Computed values

1. GaSiPN4 in Cc: first-order quasi-harmonic phonons in HSE06 (with r2SCAN's k-mesh correction) quasi-harmonic atomic volume at 300 K (HSE06) 10.90 Å^3/atom, coefficient of thermal expansion αa at 300 K calculated with the HSE06 hybrid functional 2.0 ppm/K, thermal expansion coefficient along the b axis at 300 K (HSE06) 1.2 ppm/K, thermal expansion coefficient along the c axis at 300 K (HSE06) 1.5 ppm/K, fraction of the positive expansion contribution compensated by NTE modes (mode Grüneisen parameter γi < 0) at 300 K, calculated with HSE06 7 %, maximum linear thermal expansion coefficient over all directions at 300 K (HSE06) 2.0 ppm/K
2. rhombohedral CoAlO3 in R3c: first-order quasi-harmonic phonons in HSE06 (with r2SCAN's k-mesh correction) quasi-harmonic atomic volume at 300 K (HSE06) 8.52 Å^3/atom, fraction of the positive expansion contribution compensated by NTE modes (mode Grüneisen parameter γi < 0) at 300 K, calculated with HSE06 0.00 %
3. FeSi-type OsSi in P213: first-order quasi-harmonic phonons in HSE06 (with r2SCAN's k-mesh correction) quasi-harmonic atomic volume at 300 K (HSE06) 13.38 Å^3/atom, fraction of the positive expansion contribution compensated by NTE modes (mode Grüneisen parameter γi < 0) at 300 K, calculated with HSE06 0.00 % [observed: volume 13.22 Å³/atom (diffraction)]
4. chernovite (YAsO4): first-order quasi-harmonic phonons in HSE06 (with r2SCAN's k-mesh correction) quasi-harmonic atomic volume at 300 K (HSE06) 13.19 Å^3/atom, fraction of the positive expansion contribution compensated by NTE modes (mode Grüneisen parameter γi < 0) at 300 K, calculated with HSE06 13 % [observed: volume 12.40 Å³/atom (diffraction)]
5. kyanite (Al2SiO5) in P-1: first-order quasi-harmonic phonons in HSE06 (with r2SCAN's k-mesh correction) quasi-harmonic atomic volume at 300 K (HSE06) 9.27 Å^3/atom, fraction of the positive expansion contribution compensated by NTE modes (mode Grüneisen parameter γi < 0) at 300 K, calculated with HSE06 0.00 % [observed: volume 9.17 Å³/atom (diffraction)]
6. Pm3Pd20P6 in Fm-3m: first-order quasi-harmonic phonons in HSE06 (with r2SCAN's k-mesh correction) quasi-harmonic atomic volume at 300 K (HSE06) 15.97 Å^3/atom, fraction of the positive expansion contribution compensated by NTE modes (mode Grüneisen parameter γi < 0) at 300 K, calculated with HSE06 0.00 %
7. cubic Zn4P6N12S in I-43m: first-order quasi-harmonic phonons in HSE06 (with r2SCAN's k-mesh correction) quasi-harmonic atomic volume at 300 K (HSE06) 12.03 Å^3/atom, fraction of the positive expansion contribution compensated by NTE modes (mode Grüneisen parameter γi < 0) at 300 K, calculated with HSE06 0.00 %
8. wurtzite-derived Zn3WN4: first-order quasi-harmonic phonons in HSE06 (with r2SCAN's k-mesh correction) quasi-harmonic atomic volume at 300 K (HSE06) 12.40 Å^3/atom, fraction of the positive expansion contribution compensated by NTE modes (mode Grüneisen parameter γi < 0) at 300 K, calculated with HSE06 3 %
9. BeGeN2 in I-42d: first-order quasi-harmonic phonons in HSE06 (with r2SCAN's k-mesh correction) quasi-harmonic atomic volume at 300 K (HSE06) 9.23 Å^3/atom, fraction of the positive expansion contribution compensated by NTE modes (mode Grüneisen parameter γi < 0) at 300 K, calculated with HSE06 1 %
10. monoclinic PtGeO4 in P2/m: hybrid HSE06, at 300 K with vibrations quasi-harmonic atomic volume at 300 K (HSE06) 10.08 Å^3/atom
11. cubic Mg4V6N12Te in I-43m: first-order quasi-harmonic phonons in HSE06 (with r2SCAN's k-mesh correction) quasi-harmonic atomic volume at 300 K (HSE06) 15.51 Å^3/atom, fraction of the positive expansion contribution compensated by NTE modes (mode Grüneisen parameter γi < 0) at 300 K, calculated with HSE06 20 %, coefficient of thermal expansion αa at 300 K calculated with the HSE06 hybrid functional 3.2 ppm/K, thermal expansion coefficient along the b axis at 300 K (HSE06) 3.2 ppm/K, thermal expansion coefficient along the c axis at 300 K (HSE06) 3.2 ppm/K, lowest eigenvalue of the HSE06 thermal expansion tensor αij at T = 300 K 3.2 ppm/K
12. PrBO3 in C2/c: first-order quasi-harmonic phonons in HSE06 (with r2SCAN's k-mesh correction) quasi-harmonic atomic volume at 300 K (HSE06) 12.36 Å^3/atom, fraction of the positive expansion contribution compensated by NTE modes (mode Grüneisen parameter γi < 0) at 300 K, calculated with HSE06 0.00 %
13. orthorhombic LaGaO3 in Pnma: first-order quasi-harmonic phonons in HSE06 (with r2SCAN's k-mesh correction) quasi-harmonic atomic volume at 300 K (HSE06) 11.92 Å^3/atom, fraction of the positive expansion contribution compensated by NTE modes (mode Grüneisen parameter γi < 0) at 300 K, calculated with HSE06 0.00 % [observed: volume 11.78 Å³/atom (diffraction)]
14. tetragonal YNbO4 in I4_1/amd: first-order quasi-harmonic phonons in HSE06 (with r2SCAN's k-mesh correction) quasi-harmonic atomic volume at 300 K (HSE06) 14.62 Å^3/atom, fraction of the positive expansion contribution compensated by NTE modes (mode Grüneisen parameter γi < 0) at 300 K, calculated with HSE06 27 % [observed: YNbO4 (C2/c): volume 12.36 Å³/atom (diffraction)]
15. triclinic Pr2MoB2O9 in P-1: first-order quasi-harmonic phonons in HSE06 (with r2SCAN's k-mesh correction) quasi-harmonic atomic volume at 300 K (HSE06) 13.16 Å^3/atom, fraction of the positive expansion contribution compensated by NTE modes (mode Grüneisen parameter γi < 0) at 300 K, calculated with HSE06 1 % [observed: volume 12.74 Å³/atom (291 K, diffraction)]
16. Mg4B6O12Te in I-43m: first-order quasi-harmonic phonons in HSE06 (with r2SCAN's k-mesh correction) quasi-harmonic atomic volume at 300 K (HSE06) 10.42 Å^3/atom, fraction of the positive expansion contribution compensated by NTE modes (mode Grüneisen parameter γi < 0) at 300 K, calculated with HSE06 23 %